First-principles data

Measurements on Sb (R-3m) find a highest zone-centre phonon of 150 cm⁻¹ (at room temperature, by Raman spectroscopy, on crystalline antimony of 99.999% purity). According to SevenNet-l3i5 (machine-learned potential), A7 antimony (-2.25% uniaxial deformation along [1-100]) (remark: without LO-TO splitting) has a highest Γ-point phonon frequency of 151 cm⁻¹.
At the r2SCAN level, ordered Hg0.25Cd0.75S0.5Se0.5 in P3m1 (ε_biax = +3% in the (0001) plane) shows an E_strained − E_unstrained of 12.61 meV atom⁻¹ and a ⟨σ_∥⟩ (tension positive) of 2.524 GPa.